| Crystal | Space group | System | Functional | Remark | Result | experiment |
|---|---|---|---|---|---|---|
| MnCoBr4 | - | two-dimensional (2D) nanosheet | GGA-PBEsol | - | calculated band gap 0.0 eV | - |
| InGaTe2 | - | sheet | PET-OMAD-S+D3(BJ) (machine-learned potential) | - | lowest optical phonon at the zone centre (negative if imaginary) 32.37 cm⁻¹ | - |
| Al2BiScO6 | R3 | under biaxial strain of +3% in the (0001) plane | GGA-PBE | - | mean electron mass 0.65 m_e | - |
| WSeTe | - | two-dimensional (2D) nanosheet, +0.75% uniaxial strain along the shortest lattice vector | GGA-PBEsol | without LO-TO splitting | top optical phonon 282 cm-1 | - |
| AlInO3 | R-3c | - | SevenNet-l3i5 (machine-learned potential) | - | bulk modulus 171 GPa | - |
| AlGaAsSb | R3m | under biaxial strain of +3% in the (0001) plane | GGA-PBE | doubtful: it includes the strain energy of another functional's geometry | energy relative to the unstrained cell 2.329 meV/atom | - |
| Ag3AsS3 (silver thioarsenite) | C2/c | -3% uniaxial strain parallel to [001] | r²SCAN | - | mean electron mass 0.97 m_e | - |
| ZnMgSSe | P3m1 | - | LDA | - | hole mass (harmonic mean over directions) 0.417 m_e | - |
| monoclinic hafnia | P21/c | - | PET-OMAD-S (machine-learned potential) | - | volume 11 Å³/atom | volume 11.53 Å³/atom (diffraction) |
| fluorite-type Ga2Au | - | - | r²SCAN | - | calculated band gap 0.0 eV | band gap 0 eV (CaF2 type, a metal, no gap) |
| VScC2 | R-3m | - | GGA-PBE | without LO-TO splitting | top optical phonon 689 cm-1 | - |
| CuAgCs2O2 | C2/m | - | GGA-PBE | - | hole mass (harmonic mean over directions) 1.334 m_e | - |
| cubic barium tin oxide | - | - | HSE06@PBE | - | calculated smallest direct gap 2.955 eV | smallest direct gap 3.5 eV (cubic perovskite, approximate) |
| Cd3Y | Fm-3m | - | r²SCAN | without LO-TO splitting | top optical phonon 158 cm-1 | - |
| ordered Si0.5Ge0.5 | Cm | - | GFN1-xTB (tight binding) | - | shear modulus (Hill average) 39.58 GPa; Young's modulus (Hill average) 101.5 GPa; Poisson's ratio (Hill average) 0.282; Vickers hardness (empirical estimate) 5.977 GPa; longitudinal speed of sound in a polycrystal 6.000 km/s | - |
| In2Cd3GeO8 | Cm | - | GGA-PBE | - | mean electron mass 0.13 m_e | - |
| Ni6CoMn | P4/mmm | under biaxial strain of -0.8% in the (001) plane | GGA-PBE | - | net moment 1.1 μB/atom | - |
| Zn2SiO4 (zinc silicate) | Pbam | - | HSE06@PBE | - | calculated band gap 4.2 eV | Zn2SiO4 (willemite, R-3): band gap 5.4 eV |
| cubic boron nitride | - | under biaxial strain of +2% in the (001) plane | PBE+D4 | - | energy relative to the unstrained cell 12.38 meV/atom; mean in-plane stress, positive in tension 16.71 GPa | - |
| NbRuSr2O6 | I4/m | - | r²SCAN | doubtful: it includes the strain energy of another functional's geometry | energy of formation -2.7 eV/atom | - |
| Fe2LaBaO6 | Fm-3m | spin-polarized, FM | LDA | - | net moment 0.6 μB/atom | - |
| InPdLi2 | F-43m | - | MACE-MPA-0 (machine-learned potential) | - | lowest optical phonon at the zone centre (negative if imaginary) 129.7 cm⁻¹ | - |
| AlBi2ScO6 | R-3 | - | GGA-PBEsol | - | lowest optical phonon at the zone centre (negative if imaginary) 95.33 cm⁻¹; mean electronic relative permittivity 6.521; long-wavelength refractive index (mean over directions) 2.554; birefringence (extraordinary less ordinary index) -0.169 | - |
| LuYSi2O7 | C2 | +2% uniaxial strain parallel to [001] | GGA-PBEsol | - | lattice constant a 6.748 Å; lattice constant b 8.780 Å; lattice constant c 4.821 Å; density 5.136 g/cm³; mean distance to the nearest neighbour 1.742 Å; shortest distance from Si to its first shell of neighbours 1.637 Å | - |